Calculated properties

spinel LiTi2O4; BEEF-vdW (remark: without LO-TO splitting); highest-frequency Γ mode without LO–TO splitting 616 cm-1; vs experimental value: LiTi2O4 (Fd-3m): highest zone-centre phonon = 625 cm⁻¹ (at 294 K, by Raman scattering, on a single-crystalline film)
orthorhombic zinc germanium nitride, r²SCAN-relaxed geometry; PBE0; calculated smallest valence-to-conduction band separation at the same k-point 3.95 eV; vs experimental value: band gap = 3.4 eV (beta-NaFeO2-type orthorhombic, powder, UV-vis diffuse reflectance)
Bi2Ga4O9 (Pbam); r2SCAN+D4; E_f -1.89 eV/atom
NaInO2 (R-3m); BLYP; unit-cell edge length a 3.320 angstrom; lattice constant c 16.722 angstrom; vs experimental value: a = 3.235 Å (rhombohedral delafossite, hexagonal setting)
manganese metasilicate (P2_1/c); RPBE, Reuss's bound, as under hydrostatic pressure; incompressibility 109 GPa; vs experimental value: bulk modulus = 102 GPa (clinopyroxene P21/c)
B4 zinc(II) oxide; r2SCAN+rVV10 (remark: without LO-TO splitting); highest-frequency Γ mode without LO–TO splitting 549 cm-1; vs experimental value: highest zone-centre phonon = 552 cm⁻¹ (the silent B1 mode, at 10 K, by inelastic neutron scattering, on a single crystal)
triiron silicide (Fm-3m); PBE0; net spin moment 0.05 Bohr magnetons per atom; vs experimental value: saturation moment per atom = 1.27 μB (D0_3, 6.5 K, bulk, prepared at 800 C)
hexagonal InGaO3 (P63/mmc), on the r2SCAN structure; LAK; calculated band gap Eg 2.50 eV; vs experimental value: InGaO3 (β-Ga2O3 type, C2/m): band gap = 3.3 eV (approximate)